Calculated properties

PET-OMat-S (machine-learned potential) predicts that Rb3Ag3Sb2 (R-3m) has a shear modulus (Hill average) of 6.39 GPa, a Young's modulus (Hill average) of 16.78 GPa, an elastic constant C11 of 24.21 GPa, an elastic constant C12 of 7.13 GPa, an elastic constant C13 of 10.90 GPa and an elastic constant C33 of 30.59 GPa.
HLE17 predicts that rocksalt zinc(II) oxide (-1.5% uniaxial strain parallel to [111]) has a calculated band gap of 2.23 eV. When unstrained ZnO (hexagonal) is measured, the band gap is 3.44 eV (direct, at low temperature).
r²SCAN predicts that PtPbF$_6$ (R$\bar{3}$, #148) (remark: without LO-TO splitting) has a highest zone-center phonon of 591 cm-1.
r²SCAN predicts that Al$_3$AsSb$_2$ (P3m1, #156) (at 2 gigapascals) has a lattice constant a of 4.210 Å, a lattice constant c of 10.33 Å, a density of 4.181 g/cm³, a mean distance to the nearest neighbour of 2.542 Å, a shortest distance from Sb to its first shell of neighbours of 2.609 Å and a longest distance from Sb to its first shell of neighbours of 2.644 Å.
B3LYP gives BeCd$_3$STe$_3$ (R3m, #160) a calculated band gap of 1.55 eV.
r²SCAN+D3(BJ)-ATM predicts that CaGe$_4$O$_9$ (C2, #5) (-1% (010) biaxial strain) has a calculated smallest direct gap of 4.072 eV.
PBEsol predicts that Sc4PdAu3Ag4 (Imm2) has a bulk modulus of 121 GPa.
PBEsol predicts that CaLaS$_2$ (P4/mmm, #123) has a resistivity at 300 K of 13.5 μΩ cm.
BLYP predicts that In$_3$Al$_4$Sb$_7$ (R3m, #160) (remark: doubtful: it includes the strain energy of another functional's geometry) has a formation energy of -0.28 eV/atom.
LDA predicts that HfTa$_3$C$_2$N$_2$ (P3m1, #156) (remark: doubtful: it includes the strain energy of another functional's geometry) has a formation energy of -0.87 eV/atom.
r²SCAN gives CdZnSi2SbP3 (P1) (at 4 GPa) (remark: without LO-TO splitting) a highest zone-center phonon of 500 cm-1.
LDA gives magnesium cyanamide (R$\bar{3}$m, #166) (+2% (0001) biaxial strain) an energy relative to the unstrained cell of 4.738 meV/atom and a mean in-plane stress, positive in tension of 3.443 GPa.
HSE06 predicts that β-cristobalite silicon dioxide (I$\bar{4}$2d, #122) (+1% uniaxial strain parallel to [100]) has a lattice constant c of 7.312 Å, a density of 2.121 g/cm³, a mean distance to the nearest neighbour of 1.609 Å, a shortest distance from O to its first shell of neighbours of 1.608 Å and a longest distance from O to its first shell of neighbours of 1.610 Å. When unstrained SiO2 (hexagonal) is measured, the density is 2650 kg/m³ (298 K). When unstrained SiO2 (β-cristobalite, I-42d) is measured, a = 5.07, c = 7.17 Å.
r²SCAN+rVV10 predicts that CdSb$_2$S$_4$ (C2/m, #12) has a formation energy of -0.51 eV/atom.
HSE06+D3(BJ) gives MgHg$_2$Cl$_6$ (C2/m, #12) a lowest optical phonon at the zone centre (negative if imaginary) of 20.94 cm⁻¹.
optB86b-vdW gives mercuric selenide (R3m, #160) (fixed CdSe cell) a calculated band gap of 0.00 eV. As measured, unstrained HgSe (F-43m) has a band gap of 0.0 eV (zero-gap material).
r²SCAN predicts that Pd$_2$AuAgSn (P3m1, #156) has a density of 11.18 g/cm³, a mean distance to the nearest neighbour of 2.694 Å, a lattice constant a of 4.433 Å, a lattice constant c of 5.552 Å and a mean distance from the Ag site to its 8 nearest neighbours of 2.869 Å.
PET-OMat-S (machine-learned potential) predicts that ZrTiW (Imma, #74) has a bulk modulus of 140 GPa.
r²SCAN gives Rb$_2$PoBr$_6$ (I4/m, #87) a lowest optical phonon at the zone centre (negative if imaginary) of 20.70 cm⁻¹.
r²SCAN predicts that NiTeO (P4/nmm, #129) (remark: doubtful: a missing or small moment may come from starting with too little spin, or none) has a density of states within about 0.4 eV of the Fermi level of 0.649 states/eV per atom.
r²SCAN+D3(BJ) predicts that ordered HgS$_{0.5}$Se$_{0.5}$ (I$\bar{4}$2d, #122) has a volume of 27.3 Å³/atom.
r²SCAN predicts that ZnSnSe$_3$ (R$\bar{3}$, #148) has a density of 5.429 g/cm³, a mean distance to the nearest neighbour of 2.453 Å, a lattice constant a of 6.692 Å, a lattice constant c of 19.92 Å and a mean distance from the Se site to its 4 nearest neighbours of 2.880 Å.
PET-OMat-S (machine-learned potential) gives SrNiC (P42/mmc) a highest zone-centre vibration of the computed cell of 745.2 cm⁻¹.
SCAN+rVV10 gives Sr2SH2 (P-3m1) a hole mass (harmonic mean over directions) of 0.573 m_e.
r²SCAN gives AuPt$_3$ (Pmmm, #47) a resistivity at 300 K of 13.1 μΩ cm.
SCAN predicts that Ca$_3$ZnO (Pm$\bar{3}$m, #221) has a volume of 22.1 Å³/atom.
r²SCAN gives Sr2SeH2 (I4/mmm) a volume of 20.3 Å³/atom.
HSE06 gives cubic zirconium dioxide (Fm$\bar{3}$m, #225) a volume of 10.9 Å³/atom. In the lab, ZrO2 (Fm-3m) shows a volume of 10.99 Å³/atom (diffraction).
HSE06 gives Pb$_4$CdS$_3$Se$_2$ (R3m, #160) a lowest optical phonon at the zone centre (negative if imaginary) of 31.19 cm⁻¹.
r²SCAN predicts that AgZnHgI$_5$ (P1, #1) has a density of 5.016 g/cm³, a mean distance to the nearest neighbour of 2.661 Å, a lattice constant a of 7.122 Å, a lattice constant b of 7.271 Å, a lattice constant c of 8.008 Å and a mean distance from Hg to its 4 nearest neighbours of 2.875 Å.
PBEsol gives NaAuS (Cmcm, #63) a static dielectric constant of 13.3.
r²SCAN gives CuNbO$_3$ (C2/m, #12) (+1.6% (001) biaxial strain) a volume of 14.1 Å³/atom. Measurements on unstrained CuNbO3 (C2/m) find a volume of 13.54 Å³/atom (diffraction).